Q: What does HSE06 hybrid DFT give for orthorhombic RbAgH2I4 in I222, No. 23?
A: The calculated direct band gap is 4.007 eV.

Q: What does DFT-LDA give for FeMnNi in I4mm (remark: doubtful)?
A: The density of electronic states g(E) within roughly 0.2 eV on either side of the Fermi level is 1.351 states/eV per atom, the Fermi velocity averaged over the Fermi surface is 2.466 10⁵ m/s, the spin polarization near EF is -14.52 % and the largest on-site spin moment is 1.344 μB.

Q: What does r2SCAN meta-GGA give for Zr4PtGa in I422?
A: The e-ph resistivity at 300 K (I ∥ ab) is 227.7 uOhm cm, the phonon-limited resistivity along the c axis at 300 K is 49.12 uOhm cm, the electron-phonon coupling parameter is 0.658 and the electron mean free path (EMFP) at 300 K is 1.994 nm.

Q: What does MACE-MPA-0 (machine-learned potential) give for trigonal Ba3Sc2ZrO9 in P-3m1, No. 164 ((11-20) plane strained biaxially by +1.5%)?
A: The strain energy Es is 3.989 meV/atom and the mean in-plane stress σ∥ (positive = tensile) is 2.755 GPa.

Task: estimate the GGA-PBEsol result for tetragonal Li2MgZnSb2 in P-4m2, No. 115 (remark: doubtful).
Answer: static relative permittivity 18.1

Task: estimate the GGA-PBEsol result for monoclinic Mg4InGaP2N8 in Pm, No. 6.
Answer: θD^el 647.0 K

Task: estimate the HSE06+D3(BJ) result for tetragonal V3S2 in I4/mmm, No. 139 (under 3 GPa) (remark: without LO-TO splitting).
Answer: highest phonon wavenumber at q = 0 (without LO–TO splitting) 446 1/cm

Q: What does DFT-LDA give for hexagonal MgTi4InN2 in P-6m2, No. 187 (remark: doubtful: it includes the strain energy of another functional's geometry)?
A: The heat of formation is -1.39 eV per atom.

Q: What does r2SCAN+rVV10 give for tetragonal LaCoNiB2 in I-4m2, No. 119?
A: The cell volume per atom is 13.1 Å3/atom.

Task: estimate the LDA (VWN) result for tetragonal ordered In0.5Ga0.5Sb in P4/nmm, No. 129.
Answer: density of electronic states g(E) within roughly 0.4 eV on either side of the Fermi level 0.401 states/eV per atom

Q: What does PET-MAD-S 1.6 (machine-learned potential) give for cubic Pt3AuAl8 in Pm-3m, No. 221?
A: The heat of formation is -0.84 eV per atom.

Task: estimate the DFT-LDA result for hexagonal MgCN2 in P63/mmc, No. 194.
Answer: cell volume per atom 10.4 Å3/atom

Q: What does GGA-PBEsol give for calcium titanate-type MgAl2O4?
A: The lowest q = 0 optical phonon frequency ν_opt (minus sign if imaginary) is 112.1 1/cm, the orientationally averaged electronic relative permittivity εr,∞ is 3.330 and the directionally averaged long-wavelength refractive index is 1.825.
In experiments on MgAl2O4 (Fd-3m), the electronic permittivity is 2.77 (300 K, infrared reflectance) and the refractive index is 1.72 (mean index).

Q: What does HSE06 hybrid DFT give for monoclinic Al3GaN3P in Cm, No. 8?
A: The heat of formation is -0.83 eV per atom.

Q: What does RS-DDH give for orthorhombic CaN6 in Fddd, No. 70?
A: The calculated band gap is 6.19 eV.

Task: estimate the PET-MAD-S 1.6 (machine-learned potential) result for tetragonal ordered GaSb0.2As0.8 in I-4m2, No. 119.
Answer: heat of formation -0.39 eV per atom

Task: estimate the HSE06 hybrid DFT result for ZrNbCr4 in F-43m.
Answer: calculated band gap 0.00 eV

Task: estimate the GGA-PBEsol result for Au2CdSiS4 in Pmn21 (on the lattice of Au2ZnSiS4).
Answer: calculated band gap 1.17 eV

Q: What does GGA-PBEsol give for cubic Gd3ScO in Pm-3m, No. 221 ((001) plane strained biaxially by +1.2%) (remark: not the ground state)?
A: The density of electronic states g(E) within roughly 0.2 eV on either side of the Fermi level is 1.053 states/eV per atom, the spin polarization near EF is -28.90 %, the largest on-site spin moment is 6.963 μB, the strain energy Es is 2.167 meV/atom and the mean in-plane stress σ∥ (positive = tensile) is 1.222 GPa.

Q: What does HSE06 hybrid DFT give for SrPbV2O8 in P-3?
A: The calculated direct band gap is 3.975 eV.

Task: estimate the MACE-MPA-0 (machine-learned potential) result for cubic MgIn3O in Pm-3m, No. 221.
Answer: bulk modulus B0 23 GPa

Task: estimate the PET-MAD-S 1.6 (machine-learned potential) result for monoclinic Hg3Zn2STe4 in Cm, No. 8.
Answer: bulk modulus B0 44 GPa

Task: estimate the HSE06 hybrid DFT result for Zr6WPt in I4/mmm (-0.8% uniaxial strain along [110]).
Answer: calculated band gap 0.00 eV

Task: estimate the PET-OMat-S (machine-learned potential) result for hexagonal Ti2Ge in P63/mmc, No. 194.
Answer: heat of formation -0.56 eV per atom